DFT results

compound  symmetry  system  method  result  lab value
monoclinic AlB3P4  C2/m  -  DFT (LDA)  density of states N(E) averaged over approximately EF ± 0.4 eV 0.145 states/eV per atom  -
orthorhombic yttrium vanadium oxide YVO3  Pnma  relaxed from Pnma  DFT (r2SCAN)  density of states N(E) averaged over approximately EF ± 0.4 eV 0.341 states/eV per atom; spin polarization around the Fermi energy 99.99 %; highest spin magnetic moment among all atomic sites 1.824 Bohr magnetons  ordered moment 1.6 μB (distorted perovskite, below 71 K, for V, neutron scattering)
Ta2Nb5C7  C2/m  on the lattice of Ta2Nb5N7  DFT-PBEsol  density of states N(E) averaged over approximately EF ± 0.4 eV 0.329 states/eV per atom  -
trigonal W2Sn2S6TeSe  P3m1  -  DFT (LDA)  density of states N(E) averaged over approximately EF ± 0.4 eV 0.319 states/eV per atom  -